First-principles data

As measured, unstrained SnSe2 (P-3m1) has a band gap of 1.0 eV. CdI2-type tin diselenide (uniaxially strained by +3% along [1-100]) was studied in PBE+D3(BJ), where its computed band gap equals 0.15 eV.
Within vdW-DF-C09, PbGe4S5 (I4/mmm) (remark: doubtful: so small a gap may close between the k-points) is found to have a computed band gap of 0.06 eV.
Within PBE, In2CS (P3m1) (-1% biaxial strain in the (0001) plane) is found to have a computed band gap of 0.00 eV.
Within B3LYP, In3PSb2 (I-4m2) (+1.5% biaxial strain in the (001) plane, other dimensions held) is found to have a computed band gap of 0.29 eV.
In the lab, C (Fd-3m) shows a band gap of 5.47 eV (diamond II). C (Fd-3m) was studied in GW (G0W0 from PBE), where its computed band gap equals 5.49 eV.
As measured, unstrained AlP (F-43m) has a band gap of 2.45 eV (300 K, indirect absorption edge). Within GW (G0W0 from PBE), zinc-blende AlP (F-43m) (-1.5% uniaxial strain along [110]) is found to have a computed band gap of 2.21 eV.
Within PBE, Si7Ge3Sn4 (R3m) (at 1.5 GPa) is found to have a computed band gap of 0.00 eV.
CuMg4As3 (P-6m2) (at p = 4 GPa) was studied in r²SCAN, where its computed band gap equals 0.00 eV.
InAlSb2 (P3m1) was studied in r²SCAN, where its computed band gap equals 0.78 eV.
Within HSE06@PBE, indium(I) chloride (InCl) (Cmcm) (uniaxially strained by +1.2% along [010]) is found to have a computed band gap of 1.24 eV.
VNbS4 (Cmmm) ((001) plane strained biaxially by +3%) was studied in PBE, where its computed band gap equals 0.00 eV.
Experiment gives unstrained VB (Cmcm) a band gap of 0 eV (metallic, no gap). VB (Cmcm) (on the lattice of MoB) was studied in PBE, where its computed band gap equals 0.00 eV.